DFT results

Within MACE-MPA-0+D3(BJ) (machine-learned potential), Al2Ge4O11 in P-1 is found to have a G_VRH of 29.37 GPa, a Hill Young's modulus EH of 72.89 GPa and a Poisson's ratio (Voigt–Reuss–Hill average) of 0.241.

AlN2Sc in R-3m was studied in MACE-MPA-0 (machine-learned potential), where its G_VRH equals 135.7 GPa, its Hill Young's modulus EH equals 336.2 GPa, its elastic stiffness constant C11 equals 427.6 GPa, its elastic stiffness constant C12 equals 137.7 GPa, its elastic stiffness constant C13 equals 82.76 GPa and its elastic stiffness constant C33 equals 469.8 GPa.

Hg5Se4Te in I-4m2 was studied in PET-OMAD-S (machine-learned potential), where its G_VRH equals 12.39 GPa, its Hill Young's modulus EH equals 34.18 GPa, its elastic stiffness constant C11 equals 70.29 GPa, its elastic stiffness constant C12 equals 29.54 GPa, its elastic stiffness constant C13 equals 42.89 GPa and its elastic stiffness constant C33 equals 54.83 GPa.

Within MACE-MPA-0 (machine-learned potential), InPd2Sb in Pmma is found to have a G_VRH of 23.01 GPa and a Hill Young's modulus EH of 63.20 GPa.

Within r²SCAN, Ge3SSe2 in Immm is found to have a G_VRH of 47.48 GPa, a Hill Young's modulus EH of 114.3 GPa, a Poisson's ratio (Voigt–Reuss–Hill average) of 0.203, a polycrystalline P-wave velocity of 4.909 km/s, a polycrystalline shear wave velocity of 2.996 km/s and a Debye temperature (elastic) of 355.1 K.

C40 tantalum disilicide was studied in PET-OMat-S (machine-learned potential), where its G_VRH equals 128.6 GPa, its Hill Young's modulus EH equals 311.7 GPa, its elastic stiffness constant C11 equals 337.2 GPa, its elastic stiffness constant C12 equals 69.24 GPa, its elastic stiffness constant C13 equals 102.8 GPa and its elastic stiffness constant C33 equals 411.2 GPa. Experimentally, it has a shear modulus of 151 GPa (295 K, resonant ultrasound spectroscopy), a Young's modulus of 337 GPa (293 K), a C11 of 375.3 GPa (resonant ultrasound spectroscopy), a C12 of 78.4 GPa (resonant ultrasound spectroscopy), a C13 of 90.1 GPa (resonant ultrasound spectroscopy) and a C33 of 476.7 GPa (at room temperature, by resonant ultrasound spectroscopy).

N7Nb5TaZr in Cm was studied in MACE-MPA-0 (machine-learned potential), where its G_VRH equals 75.29 GPa, its Hill Young's modulus EH equals 208.1 GPa, its Poisson's ratio (Voigt–Reuss–Hill average) equals 0.382, its polycrystalline P-wave velocity equals 6.703 km/s, its polycrystalline shear wave velocity equals 2.932 km/s and its Debye temperature (elastic) equals 439.2 K.

MoNb in Pm-3m was studied in PET-MAD-S 1.6 (machine-learned potential), where its G_VRH equals 60.94 GPa, its Hill Young's modulus EH equals 161.1 GPa, its elastic stiffness constant C11 equals 270.0 GPa, its elastic stiffness constant C12 equals 91.30 GPa, its elastic stiffness constant C13 equals 91.35 GPa and its elastic stiffness constant C33 equals 269.9 GPa.

Within PET-OMat-S (machine-learned potential), Al4As3P in Amm2 is found to have a G_VRH of 40.86 GPa and a Hill Young's modulus EH of 102.8 GPa.

Within PET-OMAD-S (machine-learned potential), Mg2GeSiN4 in Pc is found to have a G_VRH of 92.26 GPa and a Hill Young's modulus EH of 232.6 GPa.

Within PET-OMAD-S (machine-learned potential), AlGaIn2Sb4 in Pmm2 is found to have a G_VRH of 23.13 GPa and a Hill Young's modulus EH of 59.06 GPa.

BiN4Sc3 in C2/m was studied in PET-OMAD-S (machine-learned potential), where its G_VRH equals 112.2 GPa, its Hill Young's modulus EH equals 275.6 GPa, its Poisson's ratio (Voigt–Reuss–Hill average) equals 0.228, its polycrystalline P-wave velocity equals 6.919 km/s, its polycrystalline shear wave velocity equals 4.105 km/s and its Debye temperature (elastic) equals 583.7 K.

HfSiO4 in F-43m was studied in SevenNet-l3i5 (machine-learned potential), where its G_VRH equals 22.31 GPa, its Hill Young's modulus EH equals 62.59 GPa, its elastic stiffness constant C11 equals 127.1 GPa, its elastic stiffness constant C12 equals 97.27 GPa and its elastic stiffness constant C44 equals 29.22 GPa. In the lab, HfSiO4 (I41/amd) shows a Young's modulus of 297 GPa (powder, nanoindentation).

Within RPBE, SnPbGe2 in P-4m2 is found to have a G_VRH of 21.60 GPa, a Hill Young's modulus EH of 54.02 GPa, an elastic stiffness constant C11 of 67.42 GPa, an elastic stiffness constant C12 of 15.16 GPa, an elastic stiffness constant C13 of 25.84 GPa and an elastic stiffness constant C33 of 56.57 GPa.

Within PET-OMat-S (machine-learned potential), Al5P3Sb2 in R3m is found to have a G_VRH of 34.26 GPa, a Hill Young's modulus EH of 87.06 GPa, an elastic stiffness constant C11 of 110.5 GPa, an elastic stiffness constant C12 of 36.91 GPa, an elastic stiffness constant C13 of 36.21 GPa and an elastic stiffness constant C33 of 131.5 GPa.

Within PET-OMat-S (machine-learned potential), AlCo6InN2 in P4/mmm is found to have a G_VRH of 86.30 GPa, a Hill Young's modulus EH of 224.8 GPa, an elastic stiffness constant C11 of 323.8 GPa, an elastic stiffness constant C12 of 113.9 GPa, an elastic stiffness constant C13 of 123.1 GPa and an elastic stiffness constant C33 of 337.6 GPa.

Within SevenNet-l3i5 (machine-learned potential), AuNi3 in R-3m is found to have a G_VRH of 54.45 GPa, a Hill Young's modulus EH of 147.7 GPa, an elastic stiffness constant C11 of 266.8 GPa, an elastic stiffness constant C12 of 147.1 GPa, an elastic stiffness constant C13 of 113.1 GPa and an elastic stiffness constant C33 of 261.2 GPa.

Within PET-OMat-S (machine-learned potential), chalcopyrite lithium indium disulfide in I-42d is found to have a G_VRH of 17.48 GPa, a Hill Young's modulus EH of 45.29 GPa, an elastic stiffness constant C11 of 49.54 GPa, an elastic stiffness constant C12 of 27.26 GPa, an elastic stiffness constant C13 of 31.30 GPa and an elastic stiffness constant C33 of 54.16 GPa.

Within CHGNet 0.3.0 (machine-learned potential), NbAs in I41md is found to have a G_VRH of 30.02 GPa, a Hill Young's modulus EH of 84.80 GPa, an elastic stiffness constant C11 of 218.5 GPa, an elastic stiffness constant C12 of 176.9 GPa, an elastic stiffness constant C13 of 136.9 GPa and an elastic stiffness constant C33 of 163.9 GPa.

Mn2PdPt in Pmmm was studied in PET-OMat-S (machine-learned potential) (remark: doubtful: it relaxed to a cell whose proportions differ from the given one's by over 8%), where its G_VRH equals 50.33 GPa and its Hill Young's modulus EH equals 132.6 GPa.

Within GFN1-xTB (tight binding), AlGaIn4N6 in P3m1 is found to have a G_VRH of 32.25 GPa, a Hill Young's modulus EH of 85.52 GPa, an elastic stiffness constant C11 of 126.3 GPa, an elastic stiffness constant C12 of 58.85 GPa, an elastic stiffness constant C13 of 54.83 GPa and an elastic stiffness constant C33 of 147.6 GPa.

B2 caesium fluoride was studied in r²SCAN, where its G_VRH equals 12.32 GPa, its Hill Young's modulus EH equals 32.79 GPa, its ΔE relative to the B1 phase equals 71.49 meV atom⁻¹ and its Poisson's ratio (Voigt–Reuss–Hill average) equals 0.331. Experiment gives CsF (Fm-3m) a Poisson's ratio of 0.318 (Voigt-Reuss-Hill average of Haussühl's measured elastic constants). Experiment gives CsF (NaCl structure, Fm-3m) a shear modulus of 9.61 GPa (polycrystal, 298 K, Voigt-Reuss-Hill average of single-crystal constants, from single-crystal elastic constants) and a Young's modulus of 25.41 GPa (polycrystal, 298 K, Voigt-Reuss-Hill average of single-crystal constants, from single-crystal elastic constants).

Cs2F6Pb in Fm-3m was studied in PBE, where its G_VRH equals 4.35 GPa, its Hill Young's modulus EH equals 11.61 GPa, its elastic stiffness constant C11 equals 17.66 GPa, its elastic stiffness constant C12 equals 8.70 GPa and its elastic stiffness constant C44 equals 4.26 GPa.

InScO3 in R3c was studied in MACE-MPA-0 (machine-learned potential), where its G_VRH equals 71.37 GPa, its Hill Young's modulus EH equals 186.7 GPa, its elastic stiffness constant C11 equals 274.4 GPa, its elastic stiffness constant C12 equals 134.2 GPa, its elastic stiffness constant C13 equals 103.9 GPa and its elastic stiffness constant C33 equals 234.2 GPa.